spinel CoRh2S4: calculated and measured properties

Curie-Weiss temperature. Calculations give -265 K with r2SCAN linear response and -265 K with DFT (r2SCAN). In the lab it is -400 K (spinel, Curie-Weiss range 450-800 K).

Néel temperature. Calculations give 262 K with r2SCAN linear response, Monte Carlo and 262 K with DFT (r2SCAN). Measurements give 400 K (spinel) and 418 K (for Co, of the Co moments).